With ωB97M-V/SMD//B3LYP-D4, we obtain for H₂PO₄⁻-assisted hydrolysis of the Si–N bond in Si(NH₂)₃-NH₂ (a silicon nitride cluster model) in aqueous solution (3 further explicit waters, etchant at 1 mol/L, associative path) (remark: this method missed its lab check) an electronic energy of the sixth transition state relative to the separated reactants (Si-O breaks and H transfer) of -65.6 kJ/mol, an electronic energy of the seventh intermediate relative to the separated reactants (adduct) of -119.4 kJ/mol, an electronic energy of the seventh transition state relative to the separated reactants (Si-N breaks) of -74.8 kJ/mol and an E_elec(PC) rel. to isolated reactants of -149.8 kJ/mol.
With rev-vdW-DF2, we obtain for the (101) surface of IrSi [Pnma] (outer planes as cut: Si/Si/Si/Si at depths of 0.0/0.5/1.5/2.1 Å, axes: 5.6 × 3.3 × 6.3 Å) (remark: not checked against measurements; the surface reconstructs far from this termination) a vacuum work function of 4.78 eV. As measured, IrSi (Pnma) has a work function of 5.08 eV (photoemission in UHV).
Calculations on B1-phase ZnO with Be occupying 16.7% of cation sites (stress-free, one quasi-random Zn40Be8O48 cell) with DFT (PBEsol) (remark: the same calculation in r2SCAN+rVV10 missed its lab check) yield an energy relative to the wurtzite phase of 305.4 meV per formula unit.
Calculations on 3-atom Ti cluster on the Cu(111) surface (lowest form found, unreacted with the surface) with RPBE (remark: the same calculation in r2SCAN+rVV10 missed its lab check) yield an average adatom–adatom binding energy per atom of the cluster, isolated-adatom reference (positive = attractive) of 0.70 eV, a ΔE for detaching one adatom to infinite separation on the surface of 1.36 eV, an E_form per atom (vs. bulk metal) of 1.17 eV and an energy released per atom on forming the adsorbed cluster from free gas-phase atoms (positive if exothermic) of 3.65 eV.
With DFT (r2SCAN), we obtain for Si on Ge's site in alpha-quartz GeO2 [P3121] (remark: this charge state isn't settled) a shortest Si–O bond length, q = +1 of 1.60 Å and a Si off-site displacement, q = +1 of 0.10 Å.
With transition-state theory on r²SCAN+rVV10, we obtain for the reaction HfCp(NMe2)3 → C11H22HfN3* + H* (by C-H scission; HfCp(NMe2)3 = (cyclopentadienyl)tris(dimethylamido)hafnium) at a full inhibitor layer of ethanol (bound by EtOH → C2H5O* + ½ H2; 6.7 per nm²), less one molecule per cell, on clean W(110) surface (1.48 nm² cell, gas at 10 Pa) (remark: not checked against measurements; a product has no bond to the surface, and might desorb; assumes that the H is carried off; the inhibitors move aside, over an unknown barrier; the reference layer relaxed to a lower form; with estimated vibrations) a log10 of the net rate per site in s⁻¹ at 150 °C, ignoring competing reactions of -22.7, a log10 of the net rate per site in s⁻¹ at 250 °C, ignoring competing reactions of -19.8 and a log10 of the net rate per site in s⁻¹ at 350 °C, ignoring competing reactions of -17.7.
With rev-vdW-DF2, we obtain for an ordered monolayer of the aminosilane C16H37NSi (O-H* + R-SiMe2(NMe2) → O-SiMe2R* + HNMe2, R = dodecyl) on low-cristobalite SiO₂(101) with single (non-geminal) silanols at an areal density of 4.9 nm⁻² (2.45 molecules per nm², 2 per cell) (remark: this kind of calculation missed its lab check; such tilts were far too large) an average angle between the molecular tails and the surface normal of 62.5 degrees.
Calculations on F at the Σ17 (530)[001] symmetric tilt grain boundary in bcc Mo (one solute atom per 0.87 nm²) with DFT (PBEsol) (remark: only its sign in r2SCAN was checked against measurements) yield a change in ideal work of separation per segregant atom, Rice-Wang thermodynamic model, segregant at its most favourable site on either fracture surface (negative if embrittling) of -3.39 eV.